Computed values

| formula | space group | system | method | remark | calculated E_gap [eV] | observed |
|---|---|---|---|---|---|---|
| Sn2GeSSe5 | Cm | - | DFT-LDA | - | 0.25 | - |
| TiCu2Al(110) | P4mm | 10.3 Å film | PW91 | - | 0.00 | - |
| MgCdZnO3(010) | Cm | 8.3 Å film | HSE06@PBE | - | 2.91 | - |
| WFe2Al | Fm-3m | - | vdW-DF | not the ground state | 0.00 | - |
| LiSc2Ga2(100) | P4/mbm | 10.3 Å film | rev-vdW-DF2 | - | 0.00 | - |
| MgHgSe2 | R3m | (11-20) surface, 10.7 Å film | r2SCAN+D3(BJ) | - | 1.48 | - |
| Pt3SSe5 | P31m | - | DFT (PBE) | - | 0.00 | - |
| ordered Cs0.5K0.5Cl | P4/mmm | - | HSE06 hybrid DFT | - | 5.87 | - |
| Li4OI2 | I4/mmm | two-dimensional structure, 1 layer | HSE06@PBE | - | 5.44 | - |
| boron nitride (BN) | P-6m2 | two-dimensional structure, 1 layer | WC | - | 4.65 | BN (P-6m2): optical gap 5.83 eV (film, 1 layer, UV-vis absorption) |
| MoTe4Br | P-1 | - | DFT-LDA | - | 0.81 | - |
| gallium phosphide (GaP) | - | (110)-oriented surface, 3.8 Å film | DFT (PBE) | - | 1.91 | bulk GaP (zinc blende, F-43m): band gap 2.26 eV (indirect) |
| cubic zinc sulfide(110) | - | 11.4 Å film | r2SCAN meta-GGA | - | 2.93 | ZnS (sphalerite, F-43m): band gap 3.8 eV (p-type) |
| CuGaBr4 | C2/m | - | PBE+D3(BJ) | - | 0.37 | - |
| hexagonal cadmium selenide(10-10) | - | 7.6 Å film | HSE06+D3(BJ) | - | 2.19 | bulk CdSe (hexagonal, P63mc): band gap 1.75 eV |
| PbSi3C4 | P-43m | - | HSE06 hybrid DFT | - | 2.83 | - |